OFR2 gives Sc3CuPt (P2/m) (1 + 1 superlattice) (remark: doubtful: it includes the strain energy of another functional's geometry) a formation energy from the elements of -0.59 eV per atom.
WC gives Ti$_{2}$MoCu (#123) a calculated E$_{gap}$ of 0.00 eV.
HSEsol gives Mg2ZnAs2 (P3m1) an optical transition energy (median) of 4.133 eV.
HSE06 gives Ir$_{3}$PtNi$_{2}$ (#156) (remark: doubtful: the cells may be in different spin or electronic states, so their differences needn't come from the stated change) a spin polarization near the Fermi level of 2.93 % and a maximum local spin moment of 1.327 μ_B.
HSE06 predicts that cubic perovskite yttrium orthoaluminate (#221) has a formation energy from the elements of -3.40 eV per atom. Experiment gives YAlO3 (perovskite, Pnma) a formation enthalpy of -1813.4 kJ/mol, or -3.7589 eV/atom (298 K).
PET-MAD-S 1.6 (machine-learned potential) predicts that RhAuIn$_{4}$ (#123) has a compression modulus of 80 GPa.
MVS gives Ba$_{2}$BiSbO$_{6}$ (#8) (superlattice with a 2 + 2 repeat) a hole effective mass (harmonic mean over directions) of 1.015 m₀.
LDA gives In$_{2}$AsP (#123) (superlattice with a 1 + 1 repeat) a formation energy from the elements of -0.05 eV per atom.
HSE06 predicts that VMoGe$_{4}$ (#65) (superlattice with a 1 + 1 repeat) has a formation energy from the elements of -0.15 eV per atom.
LDA gives BaSrO$_{8}$ (#10) (superlattice with a 2 + 2 repeat) (remark: doubtful: it includes the strain energy of another functional's geometry) a formation energy from the elements of -1.41 eV per atom.
r²SCAN predicts that cesium tetrachloroaurate (#15) (remark: doubtful) has an electron band mass of 7.03 m₀.
LDA predicts that Nb$_{6}$TeS (#200) (superlattice with a 1 + 1 repeat) has a DOS within ~0.4 eV of E$_{F}$ of 0.553 states/eV per atom.
HSE06+D3 gives an ultrathin sheet of boron monoselenide (bilayer, one layer rotated by 180°, Se directly above B) a calculated E$_{g}$ (direct) of 4.001 eV and an adhesion energy between the two layers of 0.217 J/m^2.
PBEsol gives CdHgSn$_{2}$Se$_{2}$ (#49) (superlattice with a 1 + 1 repeat) an atomic volume of 25.4 Å3/atom.
MS1 predicts that Fe$_{2}$Pt$_{2}$NiAuCu$_{2}$ (#115) (superlattice with a 2 + 2 repeat) has a magnetic moment per atom of 0.97 μ_B/atom.
HSE06 predicts that U$_{2}$AsPS$_{2}$ (#129) (superlattice with a 1 + 1 repeat) (remark: doubtful: it includes the strain energy of another functional's geometry) has a formation energy from the elements of -1.53 eV per atom.
r²SCAN predicts that BaPdRuSiGe (#21) (superlattice with a 1 + 1 repeat) has a calculated E$_{gap}$ of 0.00 eV.
HSE06 predicts that orthorhombic gallium(III) selenide has a formation energy from the elements of -0.69 eV per atom. In experiments on Ga2Se3 (phase not stated), the formation enthalpy is -406 kJ/mol.
PET-OMAD-S (machine-learned potential) predicts that MgLa$_{2}$CN (#67) (superlattice with a 2 + 2 repeat) has a polycrystalline shear modulus in the Voigt-Reuss-Hill approximation of 35.44 GPa, an E$_{Hill}$ of 90.99 GPa, a Poisson's ratio (Voigt–Reuss–Hill average) of 0.284, a longitudinal wave velocity of the polycrystalline aggregate of 4.663 km/s, a v$_{t}$ (polycrystal) of 2.562 km/s and a Debye temperature Θ$_{D}$ from the average sound velocity of 312.3 K.
r²SCAN gives Ca$_{2}$PtRhSi$_{2}$ (#115) (superlattice with a 1 + 1 repeat) a formation energy from the elements of -0.87 eV per atom.
PBEsol predicts that Zn₂Cd₂SSeTe₂ (#5) (superlattice, 1/1 stacking) has an electron band mass of 0.08 m₀.
PET-MAD-S 1.6 (machine-learned potential) gives MoWPt$_{4}$ (#59) (superlattice with a 2 + 2 repeat) an atomic volume of 15.2 Å3/atom.
SevenNet-l3i5 (machine-learned potential) predicts that PdPtTe$_{2}$ (#187) (superlattice with a 2 + 2 repeat) has a formation energy from the elements of -0.31 eV per atom.
PET-OMat-S (machine-learned potential) predicts that L12 FePt3 (Pm-3m) (remark: not the ground state) has a formation energy from the elements of -0.21 eV per atom. In the lab, FePt3 (Pm-3m) shows a formation enthalpy of -82.78 kJ/mol (high-temperature direct synthesis calorimetry).